First-principles data

When RuAl2 (space group I4/mmm) is calculated with MACE-MPA-0 (machine-learned potential), the cell volume per atom is 14 A^3/atom.
When Sn₂K₂Se₅ (space group C2/c, monoclinic) is calculated with mBJ, the theoretical minimum direct energy gap is 1.766 eV.
We ran DFT (PBEsol) on Rb₂ClBr (space group P4/mmm, tetragonal) (biaxially strained by +1.5% in the (001) plane) and found that its theoretical band gap is 3.9 eV.
We ran DFT (PBE) on a nanosheet of NbWS₃Se (-0.75% in-plane uniaxial strain perpendicular to the shortest lattice vector) and found that its length of lattice vector a is 3.312 angstrom, its b lattice parameter is 5.694 angstrom, its avg. NN distance r_NN is 2.451 angstrom, its thickness d from the bottommost to the topmost atom is 3.285 angstrom, its shortest Nb nearest-neighbour distance is 2.450 angstrom and its longest Nb bond length in the first coordination shell is 2.594 angstrom.
When InSc₃YN₅ (space group Cm, monoclinic) ([010] axis strained uniaxially by +3.6%) is calculated with DFT (PBE), the theoretical band gap is 0.7 eV.
When Ni₆Ge₂P (space group P6̄2m, hexagonal) (at 6 GPa) is calculated with DFT (PBEsol), the length of lattice vector a is 6.059 angstrom, the cell length c is 3.126 angstrom, the density is 8.829 g/cm3, the avg. NN distance r_NN is 2.262 angstrom, the shortest Ni nearest-neighbour distance is 2.188 angstrom and the longest Ni bond length in the first coordination shell is 2.694 angstrom.
We ran PBE+D3(BJ) on Ga₄Sb₃Bi (space group P4̄m2, tetragonal) (remark: doubtful: it includes the strain energy of another functional's geometry) and found that its enthalpy of formation is 0.0 eV atom⁻¹.
We ran DFT-LDA on MgSnSTe (space group Pmn2₁, orthorhombic) and found that its cell volume per atom is 26 A^3/atom.
When GaAgSeTe (space group R3m, rhombohedral) is calculated with DFT-LDA, the cell volume per atom is 24 A^3/atom.
We ran PBE0@PBE on a nanosheet of Ge₂CO₂ and found that its EA is 4.9 eV.
When Co₂RhTa (space group P4/mmm, tetragonal) (biaxially strained by -0.75% in the (100) plane) is calculated with DFT (PBE), the near-Fermi-level density of states (DOS, window half-width ≈ 0.2 eV) is 0.809 states/eV per atom, the Fermi-surface average of v_F is 3.130 10⁵ m/s, the strain energy per atom is 1.745 meV/atom and the mean in-plane stress σ_∥ (positive = tensile) is -2.829 GPa.
We ran SCAN on antiperovskite ZnCNi₃ (biaxially strained by +3% in the (001) plane) and found that its cell volume per atom is 11 A^3/atom.
We ran PBE+U on CrTiO₃ (space group R32, rhombohedral) (remark: doubtful) and found that its theoretical band gap is 0.0 eV.
When NbTaHf₂C₄ (space group Imma, orthorhombic) (Imma configuration, 46% heteroatomic pairs) is calculated with PET-MAD-S 1.6 (machine-learned potential), the enthalpy of formation is -0.9 eV atom⁻¹.
When Co₇Fe (space group P4/mmm, tetragonal) is calculated with r2SCAN meta-GGA, the near-Fermi-level density of states (DOS, window half-width ≈ 0.2 eV) is 0.662 states/eV per atom, the spin polarization around the Fermi energy is -62.16 % and the maximum local spin moment is 2.832 μB.
We ran MACE-MPA-0 (machine-learned potential) on TaMoPt2 (space group Pmm2) and found that its K_0 is 254 GPa.
We ran DFT (PBE) on W2MoSi6 (space group C222) (+0.8% uniaxial strain along [100]) and found that its strain energy per atom is 0.959 meV/atom and its σ_uniaxial (tensile > 0) is 2.878 GPa.
Experiment gives MnPt (P4/mmm) a = 2.83, c = 3.665 Å (L1_0, primitive tetragonal cell). We ran DFT (PBEsol) on MnPt (space group P4/mmm) and found that its density is 14.87 g/cm3, its avg. NN distance r_NN is 2.684 angstrom, its length of lattice vector a is 2.743 angstrom, its cell length c is 3.710 angstrom and its Pt-site bond length averaged over the 12 nearest neighbours is 2.704 angstrom.
We ran DFT (PBE) on Sn₆CuAu₂In₃ (space group P3̄m1, trigonal) and found that its cell volume per atom is 27 A^3/atom.
We ran DFT-LDA on MnS (space group P4/nmm, tetragonal) (at 2 GPa) (remark: doubtful: it includes the strain energy of another functional's geometry) and found that its enthalpy per atom referenced to the NiAs-type polymorph is 69.10 meV/atom.
Experiment gives SiO2 (amorphous) an electron mass of 0.5 m_e (film, tunnelling effective mass, thermally grown thin oxide, Fowler-Nordheim tunnelling). We ran DFT (PBE) on SiO₂ (space group C2/c, monoclinic) (biaxially strained by -0.75% in the (001) plane) and found that its electron effective mass is 0.54 m_0.
When ZnAgMn₆N₂ (space group P4/mmm, tetragonal) ([110] axis strained uniaxially by +3%) is calculated with DFT (PBE), the near-Fermi-level density of states (DOS, window half-width ≈ 0.2 eV) is 0.844 states/eV per atom, the spin polarization around the Fermi energy is -12.07 % and the maximum local spin moment is 2.554 μB.
When ZnSnSb2 (space group I-42d) (+1.2% biaxial strain in the (001) plane) is calculated with SevenNet-0 (machine-learned potential), the strain energy per atom is 0.974 meV/atom and the mean in-plane stress σ_∥ (positive = tensile) is 0.402 GPa.
Measurements on unstrained InSb (zinc blende, F-43m) find a highest zone-centre phonon of 180 cm⁻¹ (Raman spectroscopy). When InSb ([111] axis strained uniaxially by +1%) is calculated with PET-MAD-S 1.6 (machine-learned potential) (remark: without LO-TO splitting), the highest phonon wavenumber at q = 0 (without LO–TO splitting) is 175 cm⁻¹.